{"compound": "WBSe3", "space_group": "P-3m1", "method": "r2SCAN+rVV10", "lattice thermal conductivity along a at 300 K by the Boltzmann equation in r2SCAN [W/(m K)]": 74.38, "lattice thermal conductivity along b at 300 K by the Boltzmann equation in r2SCAN [W/(m K)]": 74.38, "lattice thermal conductivity along c at 300 K by the Boltzmann equation in r2SCAN [W/(m K)]": 0.76, "free path beyond which half of the heat is carried at 300 K by the Boltzmann equation in r2SCAN [nm]": 165.3, "mean lattice thermal conductivity with one isotope of each element at 300 K by the Boltzmann equation in r2SCAN [W/(m K)]": 70.98, "share of the heat-carrying phonons' scattering that is by four-phonon collisions at 300 K by the Boltzmann equation in r2SCAN [%]": 3.1}
{"compound": "RbB2AsO6", "space_group": "I-42d", "method": "r²SCAN", "lattice thermal conductivity along a at 300 K by the Boltzmann equation in r2SCAN [W/(m K)]": 1.91, "lattice thermal conductivity along b at 300 K by the Boltzmann equation in r2SCAN [W/(m K)]": 1.91, "lattice thermal conductivity along c at 300 K by the Boltzmann equation in r2SCAN [W/(m K)]": 1.63, "free path beyond which half of the heat is carried at 300 K by the Boltzmann equation in r2SCAN [nm]": 47.1, "mean lattice thermal conductivity with one isotope of each element at 300 K by the Boltzmann equation in r2SCAN [W/(m K)]": 1.82, "share of the heat-carrying phonons' scattering that is by four-phonon collisions at 300 K by the Boltzmann equation in r2SCAN [%]": 17.8}
{"compound": "hafnium(IV) silicate (HfSiO4)", "space_group": "I41/amd", "measured": "thermal conductivity 13.3 W/(m K) (polycrystal, 97.6% dense, 303 K, laser flash and hot disk), thermal conductivity 11 W/(m K) (polycrystal, 295 K)", "method": "r²SCAN", "lattice thermal conductivity along a at 300 K by the Boltzmann equation in r2SCAN [W/(m K)]": 19.34, "lattice thermal conductivity along b at 300 K by the Boltzmann equation in r2SCAN [W/(m K)]": 19.34, "lattice thermal conductivity along c at 300 K by the Boltzmann equation in r2SCAN [W/(m K)]": 22.25, "free path beyond which half of the heat is carried at 300 K by the Boltzmann equation in r2SCAN [nm]": 88.9, "mean lattice thermal conductivity with one isotope of each element at 300 K by the Boltzmann equation in r2SCAN [W/(m K)]": 20.45, "share of the heat-carrying phonons' scattering that is by four-phonon collisions at 300 K by the Boltzmann equation in r2SCAN [%]": 3.0}
{"compound": "Rb2Tl2HgMn5Te8", "space_group": "Pba2", "method": "r2SCAN+rVV10", "remark": "without scattering by spins", "lattice thermal conductivity along a at 300 K by the Boltzmann equation in r2SCAN [W/(m K)]": 0.30, "lattice thermal conductivity along b at 300 K by the Boltzmann equation in r2SCAN [W/(m K)]": 0.24, "lattice thermal conductivity along c at 300 K by the Boltzmann equation in r2SCAN [W/(m K)]": 0.15, "mean lattice thermal conductivity with one isotope of each element at 300 K by the Boltzmann equation in r2SCAN [W/(m K)]": 0.23, "lattice thermal conductivity in its best direction at 300 K by the Boltzmann equation in r2SCAN [W/(m K)]": 0.30}
{"compound": "HfSnO4", "space_group": "P21/c", "method": "r²SCAN", "lattice thermal conductivity along a at 300 K by the Boltzmann equation in r2SCAN [W/(m K)]": 11.15, "lattice thermal conductivity along b at 300 K by the Boltzmann equation in r2SCAN [W/(m K)]": 12.39, "lattice thermal conductivity along c at 300 K by the Boltzmann equation in r2SCAN [W/(m K)]": 9.40, "free path beyond which half of the heat is carried at 300 K by the Boltzmann equation in r2SCAN [nm]": 76.4, "mean lattice thermal conductivity with one isotope of each element at 300 K by the Boltzmann equation in r2SCAN [W/(m K)]": 11.09, "share of the heat-carrying phonons' scattering that is by four-phonon collisions at 300 K by the Boltzmann equation in r2SCAN [%]": 2.7}
{"compound": "Y2Mo4O15", "space_group": "P21/c", "method": "r²SCAN", "lattice thermal conductivity along a at 300 K by the Boltzmann equation in r2SCAN [W/(m K)]": 1.13, "lattice thermal conductivity along b at 300 K by the Boltzmann equation in r2SCAN [W/(m K)]": 1.33, "lattice thermal conductivity along c at 300 K by the Boltzmann equation in r2SCAN [W/(m K)]": 0.97, "free path beyond which half of the heat is carried at 300 K by the Boltzmann equation in r2SCAN [nm]": 14.8, "mean lattice thermal conductivity with one isotope of each element at 300 K by the Boltzmann equation in r2SCAN [W/(m K)]": 1.13, "share of the heat-carrying phonons' scattering that is by four-phonon collisions at 300 K by the Boltzmann equation in r2SCAN [%]": 32.6}
{"compound": "CuAl3Sb2Te2", "space_group": "Pmc21", "method": "r²SCAN", "lattice thermal conductivity along a at 300 K by the Boltzmann equation in r2SCAN [W/(m K)]": 14.17, "lattice thermal conductivity along b at 300 K by the Boltzmann equation in r2SCAN [W/(m K)]": 8.27, "lattice thermal conductivity along c at 300 K by the Boltzmann equation in r2SCAN [W/(m K)]": 11.29, "free path beyond which half of the heat is carried at 300 K by the Boltzmann equation in r2SCAN [nm]": 157.1, "mean lattice thermal conductivity with one isotope of each element at 300 K by the Boltzmann equation in r2SCAN [W/(m K)]": 11.48, "share of the heat-carrying phonons' scattering that is by four-phonon collisions at 300 K by the Boltzmann equation in r2SCAN [%]": 14.7}
{"compound": "Zn2Sn2As3P", "space_group": "C2", "measured": "ZnSnP0.5As1.5 (alloy, I-42d): thermal conductivity 2.8 W/(m K) (300 K, flash thermal diffusivity)", "method": "r2SCAN+rVV10", "lattice thermal conductivity along a at 300 K by the Boltzmann equation in r2SCAN [W/(m K)]": 18.81, "lattice thermal conductivity along b at 300 K by the Boltzmann equation in r2SCAN [W/(m K)]": 18.72, "lattice thermal conductivity along c at 300 K by the Boltzmann equation in r2SCAN [W/(m K)]": 17.57, "free path beyond which half of the heat is carried at 300 K by the Boltzmann equation in r2SCAN [nm]": 335.2, "mean lattice thermal conductivity with one isotope of each element at 300 K by the Boltzmann equation in r2SCAN [W/(m K)]": 19.08, "share of the heat-carrying phonons' scattering that is by four-phonon collisions at 300 K by the Boltzmann equation in r2SCAN [%]": 10.0}
{"compound": "ZnSb2", "space_group": "Pna21", "method": "r2SCAN+rVV10", "lattice thermal conductivity along a at 300 K by the Boltzmann equation in r2SCAN [W/(m K)]": 6.02, "lattice thermal conductivity along b at 300 K by the Boltzmann equation in r2SCAN [W/(m K)]": 6.98, "lattice thermal conductivity along c at 300 K by the Boltzmann equation in r2SCAN [W/(m K)]": 7.66, "free path beyond which half of the heat is carried at 300 K by the Boltzmann equation in r2SCAN [nm]": 192.1, "mean lattice thermal conductivity with one isotope of each element at 300 K by the Boltzmann equation in r2SCAN [W/(m K)]": 6.95, "share of the heat-carrying phonons' scattering that is by four-phonon collisions at 300 K by the Boltzmann equation in r2SCAN [%]": 9.4}
{"compound": "LuCuO2", "space_group": "Pnma", "method": "r²SCAN", "lattice thermal conductivity along a at 300 K by the Boltzmann equation in r2SCAN [W/(m K)]": 6.84, "lattice thermal conductivity along b at 300 K by the Boltzmann equation in r2SCAN [W/(m K)]": 5.39, "lattice thermal conductivity along c at 300 K by the Boltzmann equation in r2SCAN [W/(m K)]": 9.88, "free path beyond which half of the heat is carried at 300 K by the Boltzmann equation in r2SCAN [nm]": 51.8, "mean lattice thermal conductivity with one isotope of each element at 300 K by the Boltzmann equation in r2SCAN [W/(m K)]": 7.43, "share of the heat-carrying phonons' scattering that is by four-phonon collisions at 300 K by the Boltzmann equation in r2SCAN [%]": 11.2}
{"compound": "Ra2ZrSi2O8", "space_group": "C2/m", "method": "r²SCAN", "lattice thermal conductivity along a at 300 K by the Boltzmann equation in r2SCAN [W/(m K)]": 2.19, "lattice thermal conductivity along b at 300 K by the Boltzmann equation in r2SCAN [W/(m K)]": 3.44, "lattice thermal conductivity along c at 300 K by the Boltzmann equation in r2SCAN [W/(m K)]": 1.88, "free path beyond which half of the heat is carried at 300 K by the Boltzmann equation in r2SCAN [nm]": 44.6, "mean lattice thermal conductivity with one isotope of each element at 300 K by the Boltzmann equation in r2SCAN [W/(m K)]": 2.51, "share of the heat-carrying phonons' scattering that is by four-phonon collisions at 300 K by the Boltzmann equation in r2SCAN [%]": 12.4}
{"compound": "Y5Ru2O12", "space_group": "C2/m", "method": "r²SCAN", "remark": "without scattering by spins", "lattice thermal conductivity along a at 300 K by the Boltzmann equation in r2SCAN [W/(m K)]": 9.49, "lattice thermal conductivity along b at 300 K by the Boltzmann equation in r2SCAN [W/(m K)]": 13.56, "lattice thermal conductivity along c at 300 K by the Boltzmann equation in r2SCAN [W/(m K)]": 8.19, "mean lattice thermal conductivity with one isotope of each element at 300 K by the Boltzmann equation in r2SCAN [W/(m K)]": 10.53, "lattice thermal conductivity in its best direction at 300 K by the Boltzmann equation in r2SCAN [W/(m K)]": 13.56}
{"compound": "BaCaMgWN4", "space_group": "P21/c", "method": "r²SCAN", "lattice thermal conductivity along a at 300 K by the Boltzmann equation in r2SCAN [W/(m K)]": 3.13, "lattice thermal conductivity along b at 300 K by the Boltzmann equation in r2SCAN [W/(m K)]": 4.97, "lattice thermal conductivity along c at 300 K by the Boltzmann equation in r2SCAN [W/(m K)]": 3.60, "free path beyond which half of the heat is carried at 300 K by the Boltzmann equation in r2SCAN [nm]": 32.3, "mean lattice thermal conductivity with one isotope of each element at 300 K by the Boltzmann equation in r2SCAN [W/(m K)]": 3.90, "share of the heat-carrying phonons' scattering that is by four-phonon collisions at 300 K by the Boltzmann equation in r2SCAN [%]": 7.4}
{"compound": "CsMoBr4", "space_group": "R3m", "method": "r²SCAN", "remark": "without scattering by spins", "lattice thermal conductivity along a at 300 K by the Boltzmann equation in r2SCAN [W/(m K)]": 0.19, "lattice thermal conductivity along b at 300 K by the Boltzmann equation in r2SCAN [W/(m K)]": 0.19, "lattice thermal conductivity along c at 300 K by the Boltzmann equation in r2SCAN [W/(m K)]": 0.33, "mean lattice thermal conductivity with one isotope of each element at 300 K by the Boltzmann equation in r2SCAN [W/(m K)]": 0.24, "lattice thermal conductivity in its best direction at 300 K by the Boltzmann equation in r2SCAN [W/(m K)]": 0.33}
{"compound": "chalcopyrite-type zinc silicon diphosphide", "method": "r²SCAN", "lattice thermal conductivity along a at 300 K by the Boltzmann equation in r2SCAN [W/(m K)]": 27.56, "lattice thermal conductivity along b at 300 K by the Boltzmann equation in r2SCAN [W/(m K)]": 27.56, "lattice thermal conductivity along c at 300 K by the Boltzmann equation in r2SCAN [W/(m K)]": 27.88, "free path beyond which half of the heat is carried at 300 K by the Boltzmann equation in r2SCAN [nm]": 513.3, "mean lattice thermal conductivity with one isotope of each element at 300 K by the Boltzmann equation in r2SCAN [W/(m K)]": 28.63, "share of the heat-carrying phonons' scattering that is by four-phonon collisions at 300 K by the Boltzmann equation in r2SCAN [%]": 6.0}
{"compound": "stannite Cu2ZnGeS4", "space_group": "I-42m", "method": "r²SCAN", "lattice thermal conductivity along a at 300 K by the Boltzmann equation in r2SCAN [W/(m K)]": 9.61, "lattice thermal conductivity along b at 300 K by the Boltzmann equation in r2SCAN [W/(m K)]": 9.61, "lattice thermal conductivity along c at 300 K by the Boltzmann equation in r2SCAN [W/(m K)]": 8.39, "free path beyond which half of the heat is carried at 300 K by the Boltzmann equation in r2SCAN [nm]": 168.4, "mean lattice thermal conductivity with one isotope of each element at 300 K by the Boltzmann equation in r2SCAN [W/(m K)]": 9.31, "share of the heat-carrying phonons' scattering that is by four-phonon collisions at 300 K by the Boltzmann equation in r2SCAN [%]": 15.0}
{"compound": "Cu2HgSiTe4", "space_group": "I-4", "method": "r²SCAN", "lattice thermal conductivity along a at 300 K by the Boltzmann equation in r2SCAN [W/(m K)]": 1.94, "lattice thermal conductivity along b at 300 K by the Boltzmann equation in r2SCAN [W/(m K)]": 1.94, "lattice thermal conductivity along c at 300 K by the Boltzmann equation in r2SCAN [W/(m K)]": 1.64, "free path beyond which half of the heat is carried at 300 K by the Boltzmann equation in r2SCAN [nm]": 99.5, "mean lattice thermal conductivity with one isotope of each element at 300 K by the Boltzmann equation in r2SCAN [W/(m K)]": 1.86, "share of the heat-carrying phonons' scattering that is by four-phonon collisions at 300 K by the Boltzmann equation in r2SCAN [%]": 17.7}
{"compound": "ZnAl2SiN4", "space_group": "P21", "method": "r²SCAN", "lattice thermal conductivity along a at 300 K by the Boltzmann equation in r2SCAN [W/(m K)]": 58.11, "lattice thermal conductivity along b at 300 K by the Boltzmann equation in r2SCAN [W/(m K)]": 64.67, "lattice thermal conductivity along c at 300 K by the Boltzmann equation in r2SCAN [W/(m K)]": 46.97, "free path beyond which half of the heat is carried at 300 K by the Boltzmann equation in r2SCAN [nm]": 496.0, "mean lattice thermal conductivity with one isotope of each element at 300 K by the Boltzmann equation in r2SCAN [W/(m K)]": 58.55, "share of the heat-carrying phonons' scattering that is by four-phonon collisions at 300 K by the Boltzmann equation in r2SCAN [%]": 2.3}
{"compound": "MgCdI4", "space_group": "R-3m", "method": "r2SCAN+rVV10", "lattice thermal conductivity along a at 300 K by the Boltzmann equation in r2SCAN [W/(m K)]": 1.97, "lattice thermal conductivity along b at 300 K by the Boltzmann equation in r2SCAN [W/(m K)]": 1.97, "lattice thermal conductivity along c at 300 K by the Boltzmann equation in r2SCAN [W/(m K)]": 0.34, "free path beyond which half of the heat is carried at 300 K by the Boltzmann equation in r2SCAN [nm]": 11.8, "mean lattice thermal conductivity with one isotope of each element at 300 K by the Boltzmann equation in r2SCAN [W/(m K)]": 1.43, "share of the heat-carrying phonons' scattering that is by four-phonon collisions at 300 K by the Boltzmann equation in r2SCAN [%]": 9.6}
{"compound": "In7As5S3", "space_group": "Cm", "method": "r2SCAN+rVV10", "lattice thermal conductivity along a at 300 K by the Boltzmann equation in r2SCAN [W/(m K)]": 4.86, "lattice thermal conductivity along b at 300 K by the Boltzmann equation in r2SCAN [W/(m K)]": 5.47, "lattice thermal conductivity along c at 300 K by the Boltzmann equation in r2SCAN [W/(m K)]": 2.25, "free path beyond which half of the heat is carried at 300 K by the Boltzmann equation in r2SCAN [nm]": 115.6, "mean lattice thermal conductivity with one isotope of each element at 300 K by the Boltzmann equation in r2SCAN [W/(m K)]": 4.10, "share of the heat-carrying phonons' scattering that is by four-phonon collisions at 300 K by the Boltzmann equation in r2SCAN [%]": 25.0}
{"compound": "HgCd5O6", "space_group": "C2/m", "method": "r²SCAN", "remark": "without scattering by electrons", "lattice thermal conductivity along a at 300 K by the Boltzmann equation in r2SCAN [W/(m K)]": 4.09, "lattice thermal conductivity along b at 300 K by the Boltzmann equation in r2SCAN [W/(m K)]": 3.92, "lattice thermal conductivity along c at 300 K by the Boltzmann equation in r2SCAN [W/(m K)]": 3.99, "mean lattice thermal conductivity with one isotope of each element at 300 K by the Boltzmann equation in r2SCAN [W/(m K)]": 4.04, "lattice thermal conductivity in its best direction at 300 K by the Boltzmann equation in r2SCAN [W/(m K)]": 4.20}
{"compound": "Mg5ZnSb4", "space_group": "Pm", "method": "r²SCAN", "lattice thermal conductivity along a at 300 K by the Boltzmann equation in r2SCAN [W/(m K)]": 0.87, "lattice thermal conductivity along b at 300 K by the Boltzmann equation in r2SCAN [W/(m K)]": 1.23, "lattice thermal conductivity along c at 300 K by the Boltzmann equation in r2SCAN [W/(m K)]": 0.76, "free path beyond which half of the heat is carried at 300 K by the Boltzmann equation in r2SCAN [nm]": 6.1, "mean lattice thermal conductivity with one isotope of each element at 300 K by the Boltzmann equation in r2SCAN [W/(m K)]": 0.96, "share of the heat-carrying phonons' scattering that is by four-phonon collisions at 300 K by the Boltzmann equation in r2SCAN [%]": 15.1}
{"compound": "InSiAs", "space_group": "Imm2", "method": "r2SCAN+rVV10", "lattice thermal conductivity along a at 300 K by the Boltzmann equation in r2SCAN [W/(m K)]": 22.25, "lattice thermal conductivity along b at 300 K by the Boltzmann equation in r2SCAN [W/(m K)]": 14.40, "lattice thermal conductivity along c at 300 K by the Boltzmann equation in r2SCAN [W/(m K)]": 17.17, "free path beyond which half of the heat is carried at 300 K by the Boltzmann equation in r2SCAN [nm]": 219.8, "mean lattice thermal conductivity with one isotope of each element at 300 K by the Boltzmann equation in r2SCAN [W/(m K)]": 18.05, "share of the heat-carrying phonons' scattering that is by four-phonon collisions in r2SCAN with dispersion forces at 300 K [%]": 14}
{"compound": "Sr2Pd3O8", "space_group": "R-3m", "method": "r²SCAN", "lattice thermal conductivity along a at 300 K by the Boltzmann equation in r2SCAN [W/(m K)]": 21.18, "lattice thermal conductivity along b at 300 K by the Boltzmann equation in r2SCAN [W/(m K)]": 21.18, "lattice thermal conductivity along c at 300 K by the Boltzmann equation in r2SCAN [W/(m K)]": 15.14, "free path beyond which half of the heat is carried at 300 K by the Boltzmann equation in r2SCAN [nm]": 71.9, "mean lattice thermal conductivity with one isotope of each element at 300 K by the Boltzmann equation in r2SCAN [W/(m K)]": 19.52, "share of the heat-carrying phonons' scattering that is by four-phonon collisions at 300 K by the Boltzmann equation in r2SCAN [%]": 2.9}